Computed values

Task: estimate the DFT (LDA) result for ScGaN2 (Cm) (-0.75% biaxial strain in the (001) plane).
Answer: calculated bandgap energy 2.0 eV

Q: What does DFT-PBEsol give for TiMnSrSe4 (Imma) ((001)-plane biaxial strain: -1.5%)?
A: The calculated bandgap energy is 0.0 eV.

Q: What does DFT (r2SCAN) give for Ti2FeMnO6 (R3)?
A: The calculated bandgap energy is 0.3 eV.

Task: estimate the DFT (r2SCAN) result for Hg2Cd4SSe5 (P3m1) ([0001] axis strained by +1%, remaining dimensions unchanged).
Answer: calculated bandgap energy 0.2 eV

Q: What does SCAN give for cubic CsGeI3 (Pm-3m)?
A: The calculated bandgap energy is 0.5 eV.
In the lab, CsGeI3 (R3m) shows a band gap of 1.6 eV.

Task: estimate the hybrid DFT (HSE06) result for 4H-PbI2 (P63mc).
Answer: calculated bandgap energy 2.8 eV
As measured, PbI2 (P63mc) has an optical gap of 2.55 eV (nanostructure, 4 nm, 4 K, exciton photoluminescence peak wavelength).

Task: estimate the DFT (r2SCAN) result for PbSbAsO6 (P312) ((0001)-plane biaxial strain: +2.4%).
Answer: calculated bandgap energy 1.9 eV

Q: What does DFT-PBE give for CdCsI2Br (Pmmm) (+1.2% uniaxial strain parallel to [010])?
A: The calculated bandgap energy is 1.4 eV.

Task: estimate the HSEsol result for a 2D sheet of NiIBr (under an in-plane biaxial strain of +4%).
Answer: calculated bandgap energy 2.5 eV

Task: estimate the vdW-DF-cx result for AlGa5N6 (P3m1) ((0001)-plane biaxial strain: +1.2%).
Answer: calculated bandgap energy 2.1 eV

Task: estimate the PBEsol+SOC result for MoZrC2 (R-3m) (under 9 GPa).
Answer: calculated bandgap energy 0.0 eV

Q: What does HSEsol give for NbVSe4 (P21/c) (FM state)?
A: The calculated bandgap energy is 0.0 eV.

Task: estimate the GLLB-SC result for Ti3ZrO8 (C2/m) (under 6 GPa).
Answer: calculated bandgap energy 4.2 eV

Task: estimate the DFT-PBEsol result for FeTeS (P21/c) (+2% uniaxial strain parallel to [010]).
Answer: calculated bandgap energy 0.0 eV

Task: estimate the revTPSS result for ZrTi2N3 (I4/mmm).
Answer: calculated bandgap energy 0.0 eV

Q: What does GFN1-xTB (tight binding) give for a 2D sheet of SnTi3Se8 (under an in-plane biaxial strain of -1%)?
A: The calculated bandgap energy is 0.0 eV.

Task: estimate the PBE0@PBE result for Al2GaInSe6 (Pm).
Answer: calculated bandgap energy 2.4 eV

Q: What does HSE06@PBE give for HfSiO4 (Cmmm)?
A: The calculated bandgap energy is 3.7 eV.
Experimentally, HfSiO4 (amorphous) has a band gap of 6.0 eV.

Task: estimate the PBE+D3(BJ) result for InBSb2 (P3m1) (+1.6% biaxial strain in (11-20), no Poisson relaxation).
Answer: calculated bandgap energy 0.0 eV

Task: estimate the SCAN result for Ba3In2O6 (I4/mmm).
Answer: calculated bandgap energy 1.3 eV
Measurements on Ba3In2O6 (I4/mmm) find a band gap of 2.8 eV (tetragonal, powder).

Task: estimate the DFT (LDA) result for cubic NbSrO3 (-0.5% uniaxial strain parallel to [110]).
Answer: calculated bandgap energy 0.0 eV

Q: What does DFT-PBEsol give for VTiP2 (Imm2) (+2.4% biaxial strain in (010), no Poisson relaxation)?
A: The calculated bandgap energy is 0.0 eV.

Q: What does DFT (r2SCAN) give for Co4HfTaSi4 (Cmmm)?
A: The calculated bandgap energy is 0.0 eV.

Task: estimate the DFT-PBEsol result for Mo2W3HfN6 (P-3m1).
Answer: calculated bandgap energy 0.0 eV

Q: What does hybrid DFT (HSE06) give for a 2D sheet of GaInSe2?
A: The calculated bandgap energy is 2.3 eV.

Task: estimate the DFT-PBEsol result for LiSbO2 (C2/c).
Answer: calculated bandgap energy 0.4 eV

Q: What does SCAN give for TaO2F (P42/mmc) (+3% biaxial strain in (001), no Poisson relaxation)?
A: The calculated bandgap energy is 2.2 eV.
When unstrained TaO2F (perovskite-type with empty A site, Pm-3m) is measured, the band gap is 4.1 eV (powder, diffuse reflectance).

Task: estimate the DFT-PBEsol result for zinc-blende AlN.
Answer: calculated bandgap energy 3.2 eV
Experimentally, it has a band gap of 5.34 eV (zincblende).

Task: estimate the SCAN result for In3Ga2PAs4 (Imm2).
Answer: calculated bandgap energy 0.0 eV

Task: estimate the DFT-PBEsol result for LiMg14BiO16 (P4/mmm) (+2% biaxial strain in the (001) plane, other dimensions held).
Answer: calculated bandgap energy 2.1 eV

Q: What does SCAN give for CuPt-type AlInP2?
A: The calculated bandgap energy is 1.7 eV.
When In0.5Al0.5P (zincblende random alloy, F-43m) is measured, the smallest direct gap is 2.6 eV (film, low-temperature optical absorption).

Q: What does GFN1-xTB (tight binding) give for WTiS3Se (P3m1) (at 1.5 GPa) (remark: doubtful: it relaxed to a cell whose proportions differ from the given one's by over 8%)?
A: The calculated bandgap energy is 0.0 eV.